Computed values

1. monoclinic InGa5PAs5 (space group Cm): DFT (PBE) unit cell dimension a 15.18 Å, lattice constant b 4.072 Å, lattice parameter c 9.746 Å, calculated density 4.981 g/cm3, average nearest-neighbor distance 2.472 Å, ∠(a, c) of the conventional cell 105.8 deg
2. rhombohedral TiSnN2 (space group R-3m), at p = 7.5 GPa: DFT (r2SCAN) unit cell dimension a 3.061 Å, lattice parameter c 17.40 Å, calculated density 6.863 g/cm3, average nearest-neighbor distance 2.194 Å, mean bond length between the Ti site and its 6 nearest neighbours 2.086 Å
3. AlIn3O6 (space group R3), -0.8% biaxial strain in the (0001) plane: DFT (PBE) unit cell dimension a 5.341 Å, lattice parameter c 14.35 Å, calculated density 6.569 g/cm3, average nearest-neighbor distance 2.010 Å, minimum first-shell distance around Al 1.931 Å, maximum first-shell bond length around aluminum 2.001 Å
4. CuPt-ordered In0.5Ga0.5Sb, at p = 6 GPa: DFT (PBE) unit cell dimension a 4.363 Å, lattice parameter c 21.47 Å, calculated density 6.023 g/cm3, average nearest-neighbor distance 2.637 Å, minimum first-shell distance around Ga 2.594 Å, maximum first-shell bond length around gallium 2.639 Å
5. WTi3CN3 (space group P3m1), +1% uniaxial strain along [11-20]: DFT (PBE) unit cell dimension a 2.934 Å, lattice parameter c 10.95 Å, calculated density 7.717 g/cm3, average nearest-neighbor distance 2.135 Å, minimum first-shell distance around C 2.107 Å, maximum first-shell bond length around carbon 2.192 Å
6. MgBe2N2 (space group P-3m1): DFT (PBEsol) unit cell dimension a 2.940 Å, lattice parameter c 5.066 Å, calculated density 3.081 g/cm3, average nearest-neighbor distance 1.851 Å [experiment: a = 2.955, c = 5.088 Å (diffraction)]
7. monoclinic HfPtSe4 (space group C2/m), biaxially strained by -1.6% in the (100) plane: r²SCAN+D3(BJ) unit cell dimension a 13.56 Å, lattice constant b 3.661 Å, lattice parameter c 6.102 Å, calculated density 8.224 g/cm3, average nearest-neighbor distance 2.557 Å, minimum first-shell distance around Pt 2.532 Å
8. monoclinic Co4HfZrSi4 (space group C2/m), +3% [100] uniaxial strain: DFT (PBEsol) unit cell dimension a 10.55 Å, lattice constant b 3.666 Å, lattice parameter c 7.375 Å, calculated density 7.746 g/cm3, average nearest-neighbor distance 2.343 Å, minimum first-shell distance around Co 2.215 Å